Simulation summary

At the DFT (PBEsol) level, Au2AgPd2Zn2 (C2/m) (lattice parameters set to Au2AgCu2Zn2 values) shows a D(E) averaged from about 0.2 eV below to about 0.2 eV above EF of 0.330 states/eV per atom.
According to PET-MAD-S 1.6 (machine-learned potential), Pb3Zn2STe4 (R3m) (at a pressure of 1.5 GPa) has an average volume per atom of 28.3 Å³ per atom.
According to HSE06+D3(BJ), BaVI4 (P2/m) has a largest on-site spin moment of 2.695 μB.
At the SevenNet-l3i5 (machine-learned potential) level, Cd5SSeTe3 (R3m) (ordered R3m structure with 7% unlike-atom pairs) shows an E_f of -0.51 eV per atom.
At the PET-MAD-S 1.6 (machine-learned potential) level, Li (I4/mmm) shows a single-crystal elastic constant C44 of 14.52 GPa, a VRH Poisson's ratio of 0.253, a longitudinal wave speed cL in a polycrystal of 6.706 km s⁻¹, a shear sound speed (polycrystalline) of 3.859 km s⁻¹ and a Debye temperature derived from elastic moduli of 462.8 K. As measured, Li (Im-3m) has a Poisson's ratio of 0.35 (298 K, Hill average of elastic constants measured by nanoindentation), a longitudinal speed of sound of 6000 m/s and a transverse speed of sound of 2820 m/s (at 12 MHz). As measured, Li (bcc, Im-3m) has a Debye temperature of 335 K (calorimetric, low-temperature limit).
At the TASK level, Ne (Im-3m) shows a conduction-band effective mass of 0.81 m_e. As measured, Ne (solid, Fm-3m) has an electron mass of 0.5 m_e (from Wannier series of CH3I impurity, impurity exciton spectra).
According to HSE06 hybrid DFT, V2GaC (P63/mmc) (-1.2% (10-10) biaxial strain) has an average volume per atom of 11.4 Å³ per atom.
According to CHGNet 0.3.0 (machine-learned potential), K2BaIrO5 (Immm) (at a pressure of 6 GPa) has an average volume per atom of 15.4 Å³ per atom.
At the rVV10 level, ZrVS2Se2 (P-6m2) shows an average volume per atom of 22.0 Å³ per atom.
According to HSE06 hybrid DFT, ZrRuCoMg (F-43m) has a computed Eg of 0.00 eV.
According to r2SCAN meta-GGA, Co2TaAl (P4/mmm) has a D(E) averaged from about 0.2 eV below to about 0.2 eV above EF of 0.647 states/eV per atom, an avg. Fermi velocity vF of 4.127 10⁵ m/s, an isotropic shear modulus μ (Hill approximation) of 103.9 GPa, a VRH-averaged elastic modulus E of 269.1 GPa, a single-crystal elastic constant C11 of 343.6 GPa and a single-crystal elastic constant C12 of 156.7 GPa.
At the r2SCAN+rVV10 level, SrNiIn (Pnma) (on the lattice of SrPtIn) shows a D(E) averaged from about 0.4 eV below to about 0.4 eV above EF of 0.665 states/eV per atom.
At the PBEsol+SOC level, KSbF6 (R-3) (lattice parameters set to KUF6 values) shows a computed Eg of 4.87 eV.
According to DFT (PBEsol), cubic V3Si has a lattice parameter a of 4.664 Å, a D_calc of 5.924 g cm⁻³ and a mean nearest-neighbour (NN) spacing of 2.401 Å. As measured, V3Si (Pm-3n) has a = 4.722 Å (A15) and a density of 5.67 g/cm³ (A15, fast-neutron irradiated, hydrostatic weighing).
At the DFT (PBEsol) level, CrCoF6 (R-3) shows a bulk modulus B of 38 GPa.
According to HSE06 hybrid DFT, orthorhombic AgCNS (Pnnm) has a computed Eg of 3.47 eV. Measurements on AgCNS (C2/c) find a band gap of 3.4 eV (powder, nanostructure, diffuse reflectance).